Simulation summary

compound & symmetry & observed & theory & volume [Å³ per atom] \\
\hline
Fe$_{3}$Al$_{2}$Si$_{4}$ & Cmcm, #63 & volume 12.81 Å³/atom (293 K, diffraction) & PBE0 & 12 \\
Sn$_{2}$Ta$_{2}$O$_{7}$ & Fd$\bar{3}$m, #227 & volume 13.08 Å³/atom (diffraction) & revPBE & 14 \\
β-brass (CuZn) & Pm$\bar{3}$m, #221 & volume 12.77 Å³/atom (diffraction) & DFT (r2SCAN) & 12 \\
rock salt magnesium monosulfide & - & volume 17.61 Å³/atom (diffraction) & HSEsol & 17 \\